| crystal | space group | case | expt. | theory | remark | result |
|---|---|---|---|---|---|---|
| monoclinic Sn<sub>4</sub>S<sub>5</sub>Se<sub>3</sub> | Pm | Pm chemical order, 46% hetero-pairs | - | MACE-MPA-0+D3(BJ) (machine-learned potential) | - | energy of formation -0.50 eV/atom |
| Ba3GeSe4 | Pm-3m | - | - | PET-MAD-S 1.6 (machine-learned potential) | - | bulk modulus 44 GPa |
| CsCl-type CoSi | Pm-3m | - | CoSi (B20 cubic, P213): highest zone-centre phonon = 423.4 cm⁻¹ (single crystal, 40 K, inelastic neutron scattering) | GGA-PBE | without LO-TO splitting | top optical phonon 276 cm-1 |
| trigonal In<sub>3</sub>Ga<sub>3</sub>N<sub>4</sub>As<sub>2</sub> | P3m1 | biaxial ε<sub>∥</sub> = +1%, (10-10) plane | - | WC | - | density of states within about 0.4 eV of the Fermi level 0.084 states/eV per atom |
| trigonal W<sub>4</sub>SeTe<sub>7</sub> | P3m1 | -3% [1-100] uniaxial strain | - | rev-vdW-DF2 | - | mean electron mass 0.44 m_e |
| fcc Ir | - | - | shear modulus = 210 GPa (fcc, 298 K, annealed), Young's modulus = 517 GPa, C11 = 580 GPa (single crystal, 300 K), C12 = 242 GPa (single crystal, 300 K) | SCAN | - | density of states within about 0.2 eV of the Fermi level 0.769 states/eV per atom; mean Fermi velocity 8.996 10⁵ m/s; shear modulus (Hill average) 270.8 GPa; Young's modulus (Hill average) 664.8 GPa; elastic constant C11 715.2 GPa; elastic constant C12 251.9 GPa |
| D019 Mg<sub>3</sub>Cd | - | - | a = 6.31, c = 5.08 Å (D0_19) | GGA-PBE | - | density 3.529 g/cm³; mean distance to the nearest neighbour 3.119 Å; lattice constant a 6.292 Å; lattice constant c 5.087 Å; mean distance from the Mg site to its 12 nearest neighbours 3.137 Å |
| orthorhombic FePdNi | Imm2 | -3% strain along the [010] axis, no transverse cell relaxation | - | DFT-LDA | - | net moment 1.21 μB/atom |
| rhombohedral FePdNi<sub>2</sub> | R3m | -3% [0001] uniaxial strain | - | r²SCAN | - | mean transverse strain 0.927 % |
| rhombohedral NaMoO<sub>3</sub> | R-3c | biaxial ε<sub>∥</sub> = -0.5%, (0001) plane | - | GGA-PBEsol | - | density of states within about 0.2 eV of the Fermi level 0.217 states/eV per atom |
| rhombohedral PbSiP<sub>2</sub> | R3m | biaxial ε<sub>∥</sub> = +1.6%, (0001) plane | - | HSE | - | computed smallest direct gap 1.459 eV |
| PbHfNP | - | 2D sheet, biaxial in-plane strain ε = +1.5% | - | GGA-PBEsol | - | density of states within about 0.2 eV of the Fermi level 0.272 states/eV per atom |
| wurtzite GaAs | P63mc | - | GaAs (cubic, F-43m): bulk modulus = 75 GPa | PBE+D3 | - | bulk modulus 67 GPa |
| SnGe | I-4m2 | -1% uniaxial strain along [110] | - | DFT-LDA | doubtful: it includes the strain energy of another functional's geometry | energy relative to the unstrained cell -0.466 meV/atom |
| NbP | P-6m2 | - | - | GGA-PBEsol | - | volume 15.6 Å³/atom |
| VW2SiGe5 | Cm | - | - | r²SCAN+SOC | - | density of states within about 0.2 eV of the Fermi level 0.328 states/eV per atom |
| In2SeS | R3m | - | - | PET-OMAD-S+D3(BJ) (machine-learned potential) | - | shear modulus (Hill average) 18.57 GPa; Young's modulus (Hill average) 47.48 GPa; elastic constant C11 74.61 GPa; elastic constant C12 29.60 GPa; elastic constant C13 22.61 GPa; elastic constant C33 40.16 GPa |
| rhombohedral Ga<sub>2</sub>PN | R3m | - | - | PET-OMat-S (machine-learned potential) | - | volume 16.1 Å³/atom |
| hexagonal La<sub>5</sub>Sb<sub>3</sub> | P6<sub>3</sub>/mcm | using the La<sub>5</sub>Pb<sub>3</sub> cell parameters | - | GGA-PBE | - | density of states within about 0.4 eV of the Fermi level 1.127 states/eV per atom |
| CoIrRu2CuAl5 | Pm | - | - | GGA-PBE | - | net moment 0.02 μB/atom |
| CdZnV2O7 | C2 | +0.75% biaxial strain in the (001) plane | - | PET-OMat-S (machine-learned potential) | - | energy relative to the unstrained cell 0.411 meV/atom; mean in-plane stress, positive in tension 0.655 GPa |
| Ge-I | - | - | volume = 22.63 Å³/atom (diffraction) | GFN1-xTB (tight binding) | - | volume 24.4 Å³/atom |
| cubic perovskite SrRuO<sub>3</sub> | - | - | SrRuO3 (Pnma): ordered moment = 1.4 μB (for Ru, neutron powder diffraction) | r²SCAN | - | density of states within about 0.2 eV of the Fermi level 0.239 states/eV per atom; spin polarisation near the Fermi level -58.78 %; largest spin moment on one atom 1.635 μB |
| orthorhombic Au<sub>3</sub>In<sub>5</sub>Sn<sub>3</sub>Sb | Amm2 | - | - | MACE-MPA-0 (machine-learned potential) | - | shear modulus (Hill average) 6.36 GPa; Young's modulus (Hill average) 18.27 GPa |